La4Pt2CdAs3 (space group #156) by r2SCAN meta-GGA -> density 8.07 g/cm³, decomposition energy ΔE_d (compound minus competing phases) 114 meV per atom, cohesive energy of the solid 5.03 eV per atom, electronic density of states at the Fermi level N(E_F) 0.51 per eV per atom
SmAsS (space group #62) by r2SCAN+rVV10 -> shear elastic modulus 60 GPa, Young's modulus of elasticity 147 GPa
ScTaO4 (space group Cmmm) by r2SCAN meta-GGA -> ΔE_f -3.43 eV per atom
MnThI6 (space group #146) by r2SCAN+U -> density 4.90 g/cm³, decomposition energy ΔE_d (compound minus competing phases) 2 meV per atom
IrSnBi3Br2 (space group #8) by DFT (PBE) -> ΔE_f -0.34 eV per atom
YScPd (space group #62) by DFT (PBEsol) -> ΔE_f -0.65 eV per atom
GdScWO6 (space group P-31c) by r2SCAN+U (remark: the magnetic order is undecided) -> largest site-resolved magnetic moment 6.88 μ_B, saturation magnetization 0.69 T, magnetic energy difference ΔE = E_other − E_FM (lowest-energy other order) -0.1 meV per magnetic atom
monoclinic ReO2 by r2SCAN meta-GGA -> mean atomic volume 10.8 Å^3/atom [experimental value: ReO2 (Pbcn): volume = 10.41 Å³/atom (diffraction)]
Li2CdGe (space group P-3m1) by r2SCAN meta-GGA -> compression modulus 41 GPa
Sr2NiIr3 (space group #194) by r2SCAN meta-GGA -> density 12.04 g/cm³, cohesive energy of the solid 5.16 eV per atom, electronic density of states at the Fermi level N(E_F) 0.579 per eV per atom
MgMn3As2 (space group P4/nmm) by r2SCAN meta-GGA -> largest site-resolved magnetic moment 3.99 μ_B, saturation magnetization 0.00 T, magnitude of the spin polarization at the Fermi level 0.0 %, magnetic energy difference ΔE = E_other − E_FM (lowest-energy other order) -110 meV per magnetic atom
PbHg2CdF6 (space group #129) by r2SCAN meta-GGA -> decomposition energy ΔE_d (compound minus competing phases) 23 meV per atom
La2V2O3S2 (space group #139) by r2SCAN meta-GGA -> density 5.62 g/cm³, decomposition energy ΔE_d (compound minus competing phases) 20 meV per atom, cohesive energy of the solid 6.22 eV per atom
K10Pd5Cl24 (space group P4mm) by HSEsol -> calculated minimum vertical gap between the valence and conduction bands 1.90 eV, density 2.74 g/cm³, decomposition energy ΔE_d (compound minus competing phases) 11 meV per atom
Co2Be7Si2 (space group P3m1) by r2SCAN meta-GGA -> ΔE_f -0.17 eV per atom
CaCO3 (space group #15) by r2SCAN meta-GGA -> compression modulus 79 GPa [experimental value: CaCO3 (R-3c): bulk modulus = 74.7 GPa (adiabatic)]
spinel Mg2GeO4 by r2SCAN meta-GGA -> compression modulus 177 GPa [experimental value: bulk modulus = 179 GPa (spinel, single crystal, 298 K, adiabatic)]
Ba4NI5 (space group I222) by HSE06 hybrid DFT -> calculated minimum vertical gap between the valence and conduction bands 3.18 eV
PtAs2 (space group #205) by HSE06 hybrid DFT -> calculated minimum vertical gap between the valence and conduction bands 1.44 eV
Tl3BiCl6 (space group #14) by r2SCAN+rVV10 -> ΔE_f -1.24 eV per atom
Ti2NbAu (space group #40) by r2SCAN meta-GGA -> ΔE_f -0.33 eV per atom
johachidolite CaAlB3O7 by r2SCAN meta-GGA -> total magnetic moment per atom 0.00 μB/atom
Rb2LiFeF6 (space group #225), element: Fe by PBEsol+U+V (U and V by linear response) -> maximum local magnetic moment (PBEsol+U+V) 3.94 μ_B
vacancy-ordered double perovskite Rb2PtBr6 (space group Fm-3m) by r2SCAN+rVV10 -> density 5.07 g/cm³, decomposition energy ΔE_d (compound minus competing phases) -129 meV per atom, cohesive energy of the solid 3.04 eV per atom
Ca5Ti3F16 (space group #166) by r2SCAN meta-GGA -> ΔE_f -3.85 eV per atom
RhOF (space group P42/m), gap: HSE06, wavelength: 589, thickness: 500 by r2SCAN with independent particles and HSE06's gap, at long wavelengths -> zero-frequency IPA refractive index n(0) 2.78, static birefringence Δn (IPA) 0.179
Tl2Te3 (space group #9) by r2SCAN meta-GGA -> mean atomic volume 36.6 Å^3/atom [experimental value: volume = 32.91 Å³/atom (diffraction)]
RuSe2 (space group #205) by DFT (PBE) -> mean atomic volume 18.0 Å^3/atom [experimental value: volume = 17.41 Å³/atom (diffraction)]
Li2Eu2SbAs (space group #11) by r2SCAN meta-GGA -> shear elastic modulus 31 GPa, Young's modulus of elasticity 74 GPa
GdMg3 (space group Pm-3m) by r2SCAN meta-GGA -> ΔE_f -0.12 eV per atom
Sr2MgMn2P2O2 (space group #139), double counting: following, kelvin: 600 by PBEsol+DMFT at 600 K -> magnetic-ion share of the DOS at whichever edge of that gap has the smaller share 45 %
LaMnNiSi2 (space group #119) by r2SCAN meta-GGA -> ΔE_f -0.69 eV per atom